Computed values

Crystal	Space group	System	Method	Result	observed
KLiIn$_2$Se$_4$	I$\bar{4}$, no. 82	-	r2SCAN	density 4.130 g/cc; average nearest-neighbour interatomic distance 2.677 Å; unit cell dimension a 6.977 Å; mean K-site bond distance (CN = 4) 3.165 Å	-
Sr$_4$ZnCdBi$_4$	Cm, no. 8	-	HSE06	density 6.472 g/cc; average nearest-neighbour interatomic distance 3.094 Å; unit cell dimension a 18.06 Å; b 4.835 Å; cell parameter along the c axis 8.020 Å; conventional unit cell angle β 90.98 degrees	-
NaLaSnO$_4$	P4/nmm, no. 129	-	r2SCAN	density 5.614 g/cc; average nearest-neighbour interatomic distance 2.122 Å; unit cell dimension a 3.797 Å; cell parameter along the c axis 14.14 Å; mean Sn-site bond distance (CN = 5) 2.002 Å	-
B1 YN	-	uniaxial strain ∥ [001]: -3%	HSE06	density 5.976 g/cc; average nearest-neighbour interatomic distance 2.368 Å; min. N–1NN distance 2.368 Å; longest N bond length in the first coordination shell 2.457 Å; ⟨ε$_⊥$⟩ 0.680 %	unstrained YN (cubic, Fm-3m): density = 5.9 g/cm³ (theoretical density)
Sr$_4$CdS$_5$	I4/mmm, no. 139	-	r2SCAN	density 3.946 g/cc; average nearest-neighbour interatomic distance 2.872 Å; unit cell dimension a 4.219 Å; cell parameter along the c axis 29.47 Å; mean Cd-site bond distance (CN = 6) 2.912 Å	-
Ba3SnS4	Pmm2	at 8 GPa	r2SCAN	density 5.212 g/cc; average nearest-neighbour interatomic distance 2.830 Å; min. Sn–1NN distance 2.566 Å; longest Sn bond length in the first coordination shell 2.690 Å; volumetric change -16.42 %	-
Ti$_2$PdAl$_3$	R$\bar{3}$m, no. 166	-	r2SCAN	density 4.972 g/cc; average nearest-neighbour interatomic distance 2.649 Å; unit cell dimension a 5.203 Å; cell parameter along the c axis 12.10 Å; mean Ti-site bond distance (CN = 16) 3.033 Å	-
RbNaMg$_2$As$_2$	P4mm, no. 99	-	r2SCAN	density 3.146 g/cc; average nearest-neighbour interatomic distance 2.917 Å; unit cell dimension a 4.472 Å; cell parameter along the c axis 8.100 Å; mean Rb-site bond distance (CN = 13) 3.787 Å	-
TaV$_2$N$_3$	P6$_3$mc, no. 186	-	r2SCAN	density 7.912 g/cc; average nearest-neighbour interatomic distance 1.884 Å; unit cell dimension a 3.055 Å; cell parameter along the c axis 16.87 Å; mean V-site bond distance (CN = 4) 1.909 Å	-
SnSeS	P2/m	-	r2SCAN+D3(BJ)	density 5.149 g/cc; average nearest-neighbour interatomic distance 2.622 Å; unit cell dimension a 6.117 Å; b 3.744 Å; cell parameter along the c axis 6.471 Å; conventional unit cell angle β 90.74 degrees	-
Zn$_2$SnSiP$_4$	I$\bar{4}$, no. 82	-	r2SCAN	density 4.026 g/cc; average nearest-neighbour interatomic distance 2.323 Å; unit cell dimension a 5.511 Å; cell parameter along the c axis 10.90 Å; first-shell ⟨d⟩ at the P site 2.265 Å	-
TiNb$_2$Si$_2$	P4/mbm, no. 127	-	r2SCAN	density 6.198 g/cc; average nearest-neighbour interatomic distance 2.514 Å; unit cell dimension a 6.667 Å; cell parameter along the c axis 3.494 Å; mean Nb-site bond distance (CN = 6) 2.638 Å	-
ScAg$_5$	P4/mmm, no. 123	-	r2SCAN	density 8.921 g/cc; average nearest-neighbour interatomic distance 2.864 Å; unit cell dimension a 3.435 Å; cell parameter along the c axis 9.216 Å; mean Sc-site bond distance (CN = 12) 3.033 Å	-
Pt$_2$CuIn	Fm$\bar{3}$m, no. 225	-	r2SCAN	density 15.22 g/cc; average nearest-neighbour interatomic distance 2.721 Å; unit cell dimension a 6.284 Å; smallest separation between any platinum atom and another atom 2.721 Å	-
Pb4Hg2S3Se3	C2/m	-	r2SCAN	density 8.272 g/cc; average nearest-neighbour interatomic distance 2.849 Å; unit cell dimension a 7.350 Å; b 12.45 Å; cell parameter along the c axis 7.346 Å; conventional unit cell angle β 111.1 degrees	-
Sr4MnCuO6	C2/m	-	r2SCAN	density 5.339 g/cc; average nearest-neighbour interatomic distance 2.113 Å; unit cell dimension a 5.299 Å; b 12.61 Å; cell parameter along the c axis 5.298 Å; conventional unit cell angle β 96.98 degrees	-
AgIn	P$\bar{1}$, no. 2	-	PBEsol	density 9.010 g/cc; average nearest-neighbour interatomic distance 2.814 Å; unit cell dimension a 3.379 Å; b 4.983 Å; cell parameter along the c axis 5.461 Å; mean Ag-site bond distance (CN = 9) 2.898 Å	-
HfNb$_2$O$_4$	I4$_1$/amd, no. 141	-	r2SCAN	density 9.161 g/cc; average nearest-neighbour interatomic distance 2.115 Å; unit cell dimension a 6.736 Å; cell parameter along the c axis 6.843 Å; mean Nb-site bond distance (CN = 6) 2.223 Å	-
NbSe$_2$Br$_2$	C2/m, no. 12	-	HSE06+D3	density 5.224 g/cc; average nearest-neighbour interatomic distance 2.522 Å; unit cell dimension a 6.638 Å; b 11.62 Å; cell parameter along the c axis 7.303 Å; conventional unit cell angle β 112.0 degrees	a = 6.662, b = 11.677, c = 7.083 Å (293 K, X-ray diffraction, on the paper's own axes)
Al$_3$PAsSb	P3m1, no. 156	-	r2SCAN	density 3.541 g/cc; average nearest-neighbour interatomic distance 2.451 Å; unit cell dimension a 4.080 Å; cell parameter along the c axis 10.04 Å; mean Al-site bond distance (CN = 4) 2.505 Å	-
Mg$_2$CdZnSe$_4$	P3m1, no. 156	-	r2SCAN	density 4.323 g/cc; average nearest-neighbour interatomic distance 2.541 Å; unit cell dimension a 4.189 Å; cell parameter along the c axis 13.71 Å; mean Se-site bond distance (CN = 4) 2.568 Å	-
Sr$_4$SeSBr$_4$	C2/m, no. 12	-	HSE06+D3	density 3.824 g/cc; average nearest-neighbour interatomic distance 3.036 Å; unit cell dimension a 20.05 Å; b 4.436 Å; cell parameter along the c axis 7.691 Å; conventional unit cell angle β 97.29 degrees	-
CdZnSn$_2$O$_6$	R3, no. 146	-	HSE06	density 6.977 g/cc; average nearest-neighbour interatomic distance 2.058 Å; unit cell dimension a 5.388 Å; cell parameter along the c axis 14.52 Å; mean Cd-site bond distance (CN = 6) 2.335 Å	-
Ca$_2$Al$_3$Ge	P$\bar{6}$m2, no. 187	-	r2SCAN	density 2.675 g/cc; average nearest-neighbour interatomic distance 2.767 Å; unit cell dimension a 4.316 Å; cell parameter along the c axis 8.996 Å; mean Ca-site bond distance (CN = 12) 3.357 Å	-
Zr6N2O	P-31m	-	r2SCAN	density 6.692 g/cc; average nearest-neighbour interatomic distance 2.286 Å; unit cell dimension a 5.695 Å; cell parameter along the c axis 5.223 Å; mean Zr-site bond distance (CN = 3) 2.293 Å	-
Hf$_4$AlN$_2$Te	P$\bar{6}$m2, no. 187	-	r2SCAN	density 11.42 g/cc; average nearest-neighbour interatomic distance 2.430 Å; unit cell dimension a 3.315 Å; cell parameter along the c axis 13.69 Å; mean N-site bond distance (CN = 6) 2.270 Å	-
LuSc$_5$N$_6$	P$\bar{3}$m1, no. 164	-	r2SCAN	density 5.726 g/cc; average nearest-neighbour interatomic distance 2.265 Å; unit cell dimension a 3.210 Å; cell parameter along the c axis 15.72 Å; mean Lu-site bond distance (CN = 6) 2.316 Å	-
TlLaF$_4$	P4/mmm, no. 123	-	r2SCAN	density 6.335 g/cc; average nearest-neighbour interatomic distance 2.503 Å; unit cell dimension a 4.089 Å; cell parameter along the c axis 6.575 Å; mean Tl-site bond distance (CN = 8) 2.832 Å	-
HfScZn$_2$	Fm$\bar{3}$m, no. 225	-	r2SCAN	density 8.168 g/cc; average nearest-neighbour interatomic distance 2.860 Å; unit cell dimension a 6.604 Å; mean Sc-site bond distance (CN = 8) 2.860 Å	-
Mg3Y6AlIn2	Immm	-	r2SCAN	density 4.586 g/cc; average nearest-neighbour interatomic distance 3.203 Å; unit cell dimension a 5.276 Å; b 7.480 Å; cell parameter along the c axis 15.83 Å; mean Al–neighbor distance (8 nearest neighbors) 3.188 Å	-
Ca$_2$Bi$_2$O$_7$	P$\bar{1}$, no. 2	-	r2SCAN	density 5.750 g/cc; average nearest-neighbour interatomic distance 2.054 Å; unit cell dimension a 7.075 Å; b 7.460 Å; cell parameter along the c axis 7.598 Å; first-shell ⟨d⟩ at the Bi site 2.037 Å	-
BaB$_2$C$_2$	I4/mcm, no. 140	-	r2SCAN	density 4.568 g/cc; average nearest-neighbour interatomic distance 1.850 Å; unit cell dimension a 5.424 Å; cell parameter along the c axis 9.042 Å; mean Ba-site bond distance (CN = 16) 3.065 Å	-